Q: What does PET-OMAD-S (machine-learned potential) give for Ga4P3As (Cm) (-1.5% uniaxial strain along [010])?
A: The atomic volume is 20.6 A^3/atom.

Task: estimate the DFT (PBEsol) result for wurtzite Si$_{0.5}$Ge$_{0.5}$ (#186) (+2.4% biaxial strain in the (10-10) plane, other dimensions held).
Answer: strain energy 15.03 meV atom⁻¹ and average in-plane normal stress (+ tensile, − compressive) 4.452 GPa

Task: estimate the DFT (r2SCAN) result for CaPt$_5$ (#191) (+2% biaxial strain in the (11-20) plane, other dimensions held).
Answer: calculated band-gap energy 0.00 eV

Q: What does DFT (PBEsol) give for CdZnO2 (P3m1) (-1.2% biaxial strain in the (0001) plane)?
A: The out-of-plane strain ε$_⊥$ for the (0001) orientation is 1.169 %.

Q: What does PET-MAD-S 1.6 (machine-learned potential) give for BiSe$_2$ (#194) (remark: doubtful: it includes the strain energy of another functional's geometry)?
A: The formation energy from the elements is -0.05 eV/atom.

Task: estimate the DFT (PBE) result for LiAlH$_4$ (#88) (remark: doubtful).
Answer: harmonic average of the effective mass of holes over crystal directions 1.069 m_e

Task: estimate the PET-OMat-S (machine-learned potential) result for Li2NiCo3O8 (R3m).
Answer: atomic volume 9.6 A^3/atom

Task: estimate the revPBE+D3(BJ) result for α-SnO (#129) (-1.6% biaxial strain in the (001) plane).
Answer: atomic volume 17.2 A^3/atom
When unstrained SnO (P4/nmm) is measured, the volume is 17.46 Å³/atom (diffraction).

Task: estimate the DFT (LDA) result for Fe3Co3Pt2 (Pmmm) (+0.75% uniaxial strain along [100]).
Answer: magnetic moment 1.60 μ_B/atom

Q: What does DFT (PBEsol) give for a freestanding sheet of ordered Ta$_{0.5}$Nb$_{0.5}$STe?
A: The avg. NN distance r$_{NN}$ is 2.552 Å, the thickness t measured between outermost atomic centres is 3.428 Å, the unit-cell parameter a is 3.467 Å, the b lattice parameter is 6.019 Å and the mean distance between the tantalum site and the 3 closest atoms is 2.438 Å.

Task: estimate the HSEsol result for VBr$_2$ (#164) (remark: not the ground state).
Answer: magnetic moment 1.00 μ_B/atom

Task: estimate the SevenNet-0 (machine-learned potential) result for Pb2ZrNbO6 (P4/mmm) (remark: without LO-TO splitting).
Answer: ω$_{max}$(Γ) 592 cm⁻¹

Task: estimate the DFT (PBE) result for CoZnOS (P3m1).
Answer: near-Fermi-level density of states (DOS, window half-width ≈ 0.2 eV) 0.310 states/eV per atom, avg. Fermi velocity v$_F$ 1.648 10⁵ m/s, spin polarisation of the electronic states near the Fermi level -78.50 % and highest spin moment of any atom 2.559 μ_B

Q: What does SevenNet-0 (machine-learned potential) give for CaLi$_5$ (#191)?
A: The compression modulus is 19 GPa.

Task: estimate the DFT (PBE) result for ordered SrHf$_{0.5}$Zr$_{0.5}$O$_3$ (#127) (-2.4% biaxial strain in the (001) plane).
Answer: CBM effective mass 0.73 m_e

Q: What does DFT (r2SCAN) give for cubic AlLaO$_3$ (+3% uniaxial strain along [110], other dimensions held)?
A: The avg. NN distance r$_{NN}$ is 2.062 Å, the shortest La–neighbor distance in the first coordination shell is 2.678 Å and the largest La–ligand distance in the first coordination shell is 2.758 Å.

Q: What does r2SCAN+D3(BJ) give for ferroelectric LiNbO$_3$ (-1% uniaxial strain along [1-100])?
A: The harmonic average of the effective mass of holes over crystal directions is 1.907 m_e.

Q: What does r2SCAN+D3(BJ) give for BaCl$_2$ (#164)?
A: The atomic volume is 35.1 A^3/atom.
Experiment gives BaCl2 (Fm-3m) a volume of 32.95 Å³/atom (diffraction).

Q: What does DFT (PBE) give for Nb$_2$O$_5$ (#55)?
A: The atomic volume is 17.7 A^3/atom.
As measured, Nb2O5 (C2/c) has a volume of 11.91 Å³/atom (diffraction).

Q: What does DFT (PBEsol) give for PbNbO$_3$ (#221) (-1.2% biaxial strain in the (001) plane)?
A: The D$_{calc}$ is 8.907 g cm⁻³, the avg. NN distance r$_{NN}$ is 2.169 Å, the shortest O–neighbor distance in the first coordination shell is 1.995 Å, the largest O–ligand distance in the first coordination shell is 2.038 Å and the out-of-plane strain ε$_⊥$ for the (001) orientation is 0.908 %.

Q: What does DFT (PBE) give for Sc4InN5 (Immm)?
A: The largest In–ligand distance in the first coordination shell is 2.347 Å.

Q: What does DFT (r2SCAN) give for VCuCl$_2$F (#10) (remark: not the ground state)?
A: The atomic volume is 18.0 A^3/atom.

Q: What does HSE06@PBE give for W$_2$TeO$_9$ (#65) (-1.2% uniaxial strain along [100])?
A: The calculated band-gap energy is 2.28 eV.

Task: estimate the DFT (PBE) result for NbReB (Fmmm) (-1.5% uniaxial strain along [001]).
Answer: calculated band-gap energy 0.00 eV